Computed values

Formula; Space group; Method; Remark; Result; experiment
Sc4TiNi2Si; I4/mcm; PBE; -; formation enthalpy -0.46 eV per atom; -
Bi2 Ni3 Sb1 Y3; P3m1; r²SCAN; -; atomic volume 21.9 A^3/atom; -
P1 S1 U1; P4/nmm; r2SCAN+rVV10; the magnetic order is undecided; "largest atomic magnetic moment 2.21 μB; μ0M 0.50 T; absolute spin polarisation at the Fermi level 64 %; energy change from FM to the most stable non-FM ordering 1 meV per magnetic atom"; ordered moment 1.6 μB (ZrSiS type, for U), saturation moment per atom 0.3433 μB (single crystal, 20 K, vibrating-sample magnetometry)
Mo1 O7 Pb2 Ti1; Ima2; r²SCAN; -; magnetic moment 0.00 μ_B/atom; -
Al2 Mg9 Ni4 O16; P4/mmm; r2SCAN+U; -; volumetric mass density 4.39 g/cc; -
Bi2O3; Pnma; r2SCAN+D4; -; atomic volume 16.2 A^3/atom; Bi2O3 (P-421c): volume 16.88 Å³/atom (diffraction)
Cs2SrCaH6; Fm-3m; G0W0@r2SCAN; -; calculated smallest vertical QP gap minus fundamental QP gap (G₀W₀ without e–h interaction) 0.00 eV; -
B2 Ba1 F2 O3; R32; PBE; -; formation enthalpy -2.84 eV per atom; -
Ag1 Al1 O6 Si2; Fmm2; r²SCAN; -; formation enthalpy -2.62 eV per atom; -
vacancy-ordered double perovskite Cs2HfBr6; -; HSE06; -; calculated smallest direct band-gap energy Eg,dir 4.40 eV; -
Pb2 Sc1; Cmcm; r²SCAN; -; magnetic moment 0.00 μ_B/atom; -
Au1 Cu1 Pd1; I4mm; r²SCAN; -; "volumetric mass density 13.90 g/cc; cohesive energy 3.92 eV per atom; density of states at the Fermi level 0.29 per eV per atom"; -